{"compound": "Ge2SbBiTe5", "space_group": "P3m1", "method": "GGA-PBEsol", "calculated Eg (direct) [eV]": 0.431}
{"compound": "SrBaHf2O6", "space_group": "Fm-3m, cubic", "method": "GGA-PBE", "calculated Eg (direct) [eV]": 3.666}
{"compound": "Pb2ZrTiO6", "space_group": "Pmm2, orthorhombic", "system": "biaxial ε∥ = -0.5%, (001) plane", "method": "HSE", "calculated Eg (direct) [eV]": 3.619}
{"compound": "AlB2N3", "space_group": "Cm, monoclinic", "system": "pressurized to 12 GPa", "method": "HSE06@PBE", "calculated Eg (direct) [eV]": 4.633}
{"compound": "ScIn3O6", "space_group": "R3, rhombohedral", "method": "r2SCANh", "calculated Eg (direct) [eV]": 3.874}
{"compound": "BaSrTi2O6", "space_group": "P4mm, tetragonal", "system": "biaxial ε∥ = +2%, (110) plane", "method": "GGA-PBEsol", "calculated Eg (direct) [eV]": 2.223, "lab value": "BaSrTi2O6 (alloy, Pm-3m): smallest direct gap = 3.96 eV (film, optical transmittance)"}
{"compound": "cubic BaTiO3", "space_group": "Pm-3m, cubic", "system": "pressurized to 1.5 GPa", "method": "GGA-PBEsol", "calculated Eg (direct) [eV]": 1.892, "lab value": "BaTiO3 (Pm-3m) at ambient pressure: band gap = 3.41 eV (thermal gap from high-temperature equilibrium conductivity (above 600 C), conductivity minimum vs PO2)"}
{"compound": "LiScS2", "space_group": "P3m1, trigonal", "method": "optB86b-vdW", "calculated Eg (direct) [eV]": 1.448}
{"compound": "LaLuGeI2", "system": "2D slab", "method": "HSE06@PBE", "calculated Eg (direct) [eV]": 0.949}
{"compound": "HfO2", "space_group": "P3_121, trigonal", "system": "+1.5% shear, axes [11-20] and [1-100]", "method": "HSE06@PBE", "calculated Eg (direct) [eV]": 6.123, "lab value": "unstrained HfO2 (monoclinic, P21/c): smallest direct gap = 5.61 eV (powder, 300 K, diffuse reflectance)"}
{"compound": "ordered Hf0.5Ti0.5O2", "space_group": "C2/m, monoclinic", "system": "biaxial ε∥ = +3%, (001) plane", "method": "B3LYP+D3(BJ)-ATM", "calculated Eg (direct) [eV]": 5.140}
{"compound": "ordered KCl0.5Br0.5", "space_group": "R-3m, rhombohedral", "system": "biaxial ε∥ = +1.5%, (0001) plane", "method": "HSE06@PBE", "calculated Eg (direct) [eV]": 5.817}
{"compound": "PbSrZr2O6", "space_group": "Cmmm, orthorhombic", "system": "fixed BaSrZr2O6 cell", "method": "PBE0@PBE", "calculated Eg (direct) [eV]": 5.102}
{"compound": "Mo4SSe5Te2", "space_group": "P3m1", "system": "+1.6% biaxial strain in the (0001) plane", "method": "GLLB-SC", "calculated Eg (direct) [eV]": 0.939}
{"compound": "proustite Ag3AsS3", "method": "PBE0", "calculated Eg (direct) [eV]": 3.035, "lab value": "smallest direct gap = 2.17 eV (optical absorption)"}
{"compound": "ordered Mo0.75W0.25Te2", "space_group": "Imm2, orthorhombic", "method": "rev-vdW-DF2", "calculated Eg (direct) [eV]": 0.926}
{"compound": "AlBiO4", "space_group": "P3_221, trigonal", "method": "HSE06@PBE", "calculated Eg (direct) [eV]": 2.884}
{"compound": "BaCaHf2O6", "space_group": "Amm2, orthorhombic", "method": "DFT-LDA", "calculated Eg (direct) [eV]": 3.918}
{"compound": "HfSnSi2O8", "space_group": "Immm, orthorhombic", "method": "GGA-PBE", "calculated Eg (direct) [eV]": 2.302}
{"compound": "HfSSe", "space_group": "P3m1, trigonal", "system": "biaxial ε∥ = -1.5%, (0001) plane", "method": "PBE0", "calculated Eg (direct) [eV]": 2.902}
{"compound": "GeTe", "space_group": "P63mc", "method": "r²SCAN", "calculated Eg (direct) [eV]": 1.347}
{"compound": "GeSe", "system": "sheet, +1% biaxial strain in its plane", "method": "DFT-LDA", "calculated Eg (direct) [eV]": 0.942}
{"compound": "ordered Ge1.5Sn1.5N4", "space_group": "R-3m, rhombohedral", "system": "ε_biax = +2% in the (11-20) plane, all other strains zero", "method": "HSE06@PBE", "calculated Eg (direct) [eV]": 1.245}
{"compound": "c-Si", "method": "GW (G0W0@PBE)", "calculated Eg (direct) [eV]": 3.206, "lab value": "smallest direct gap = 3.4 eV (298 K, at Γ)"}
{"compound": "cubic HgF2", "system": "pressurized to 5 GPa", "method": "GGA-PBEsol", "calculated Eg (direct) [eV]": 0.758}
{"compound": "Pb2HfTiO6", "space_group": "P4/mmm", "method": "GGA-PBEsol", "calculated Eg (direct) [eV]": 1.624}
{"compound": "AlN", "space_group": "Fm-3m, cubic", "method": "B3LYP", "calculated Eg (direct) [eV]": 7.638, "lab value": "AlN (F-43m): smallest direct gap = 5.93 eV (film, spectroscopic ellipsometry)"}
{"compound": "ilmenite-type ZnSnO3", "system": "biaxial ε∥ = +1%, (0001) plane", "method": "HSE06@PBE", "calculated Eg (direct) [eV]": 3.257, "lab value": "unstrained ZnSnO3 (R-3): band gap = 3.7 eV (powder, optical absorption)"}
{"compound": "alpha-Fe2O3", "method": "revPBE", "remark": "doubtful: the run may have ended in a false, metastable or unconverged electronic or spin state", "calculated Eg (direct) [eV]": 0.460, "lab value": "smallest direct gap = 2.58 eV (corundum, photoelectrochemical spectral response)"}
{"compound": "TeTiO4", "space_group": "Cmmm, orthorhombic", "method": "LDA+U", "calculated Eg (direct) [eV]": 1.175}
{"compound": "SrZrO3", "space_group": "Pnma", "method": "GGA-PBEsol", "calculated Eg (direct) [eV]": 3.788}
{"compound": "Nb2O5", "space_group": "Pmm2, orthorhombic", "system": "biaxial ε∥ = +1.5%, (001) plane", "method": "HSE06@PBE", "calculated Eg (direct) [eV]": 3.867, "lab value": "unstrained Nb2O5 (orthorhombic, Pbam): band gap = 3.5 eV"}